## CsCl-type MnRh, +0.8% biaxial strain in the (110) plane
HSEsol results
atomic volume: 14 Å³/atom
lab value: unstrained MnRh (Pm-3m): volume 14.20 Å³/atom (diffraction)